DFT results

| compound | symmetry | theory | remark | result | lab value |
|---|---|---|---|---|---|
| h-BN | P63/mmc | r²SCAN+D4 | - | cell volume per atom 9 Å³ per atom | volume 9.04 Å³/atom (diffraction) |
| (Mg, Ge)-codoped GaN (10^17.2 and 10^16.75 cm⁻³, respectively) grown at 600 °C with anion share 1 under a hydrogen partial pressure of 10^0 bar and post-annealed at 600 °C | - | Our DFT code (r²SCAN) | hydrogen from H2 or its compound with the anion, whichever gives it the lower chemical potential | Fermi level at room temperature 0.230 eV; EA − EV 0.218 eV | - |
| Li2Nb8Rh7Pt2 | I4/mmm | r2SCAN meta-GGA | - | calculated electronic band gap 0.0 eV | - |
| Mg-doped CuInSe2 (10^18 cm⁻³) grown at 600 °C with an anion share of 1 and a Cu share of 1 | - | Our DFT code (r²SCAN) | - | base-10 logarithm of the equilibrium solubility in cm⁻³ 21.09; supersaturation expressed as a chemical potential difference -0.537 eV | - |
| Au/BeTe(1 ML)/GaP(110) | - | Our DFT code (LDA) | - | electron barrier Φe 1.81 eV; ideal work of separation 1.62 J/m2; Schottky pinning parameter S 0.29 | - |
| PbAc2I2 | P-3m1 | rev-vdW-DF2 | - | magnetic moment 0.0 μB per atom | - |
| gallium-doped silicon grown at 900 °C with a dopant concentration of 10^19.25 cm⁻³ | - | HSE (25% exact exchange in Si, 33% in Ge) defect energies with mass action | - | log10 of the hole concentration in cm⁻³ 19.25; base-10 logarithm of the equilibrium solubility in cm⁻³ 19.50; supersaturation expressed as a chemical potential difference -0.111 eV | - |
| HfO2: monoclinic HfO2 with 1 F and 2 H added, in charge state +1, structure 5f4c41 | - | r2SCAN meta-GGA | - | energy referenced to the starting point -0.84 eV | - |
| NiInGe | R-3m | r2SCAN meta-GGA | - | magnetic moment 0.0 μB per atom | - |
| WS2:Ta (N_Ta = 10^20.35 cm⁻³, T_growth = 1100 °C, anion share = 0) | - | Our DFT code (r²SCAN) | an upper limit | common logarithm of the compensating charge per cubic centimetre 12 | - |
| wurtzite aluminum phosphide | P6_3mc | r2SCAN meta-GGA | - | E_f -0.7 eV atom⁻¹ | AlP (F-43m): formation enthalpy -166.5 kJ/mol (single crystal, 298 K) |
| Ni3GaBi2 | R-3m | r2SCAN meta-GGA | - | ρ_calc 10.87 g/cm^3; energy relative to the most stable decomposition products 138 meV/atom; cohesive energy 3.61 eV atom⁻¹; total density of states (TDOS) at EF 0.52 per eV per atom | - |
| Ti2ZnN MAX phase | - | r2SCAN meta-GGA | - | E_f -1.1 eV atom⁻¹ | - |
| PdP2H2 | P2_1/c | r²SCAN+rVV10 | - | ρ_calc 4.15 g/cm^3; energy relative to the most stable decomposition products 33 meV/atom; cohesive energy 3.51 eV atom⁻¹ | - |
| Li13Ta4O16F | I4/m | r²SCAN+rVV10 | - | E_f -2.8 eV atom⁻¹ | - |
| CaLu2Cu3Si3 | P-6m2 | r2SCAN meta-GGA | - | cell volume per atom 18 Å³ per atom | - |
| Ba3ScPo2Se3 | P6_3/mcm | r²SCAN+rVV10 | - | ρ_calc 6.28 g/cm^3; energy relative to the most stable decomposition products 5 meV/atom; cohesive energy 4.64 eV atom⁻¹; total density of states (TDOS) at EF 0.16 per eV per atom | - |
| hafnium tetrachloride | P2/c | r²SCAN+rVV10 | - | cell volume per atom 27 Å³ per atom | volume 27.35 Å³/atom (diffraction) |
| ZnTe with a CdTe content of 5% and phosphorus doping of 10^19.9 cm⁻³, for a growth temperature of 1000 °C and an anion share of 0.4 | - | VASP (PBEsol) | - | log10 of the hole concentration in cm⁻³ 19.90; common logarithm of the compensating charge per cubic centimetre 15.05; supersaturation expressed as a chemical potential difference -0.163 eV | - |
| rubidium aluminum tungstate | P-3m1 | DD-r²SCANH with spin-orbit coupling | - | calculated electronic band gap 8.4 eV | - |
| Si(O)(O)–Si dimer terminated by H3CO on the left and OH on the right | - | VASP (PBE, initial state) | - | O 1s core-level shift -0.14 eV; left-atom Si 2p core level shift 1.28 eV; Si 2p XPS shift of the right-hand atom 0.46 eV | - |
| Sc2HfTe5 | C2/m | HSE06 hybrid DFT | - | calculated electronic band gap 0.4 eV | - |
| AcWN3 | R3c | HSE06 hybrid DFT | - | calculated electronic band gap 1.8 eV | - |
| Li2BaSiTe4 | I-42m | the study of doping limits (r²SCAN, against HSE06's band edges) | - | p-type dopability limit above the valence band edge -0.24 eV; n-type dopability limit below the conduction-band minimum (CBM) 0.16 eV | - |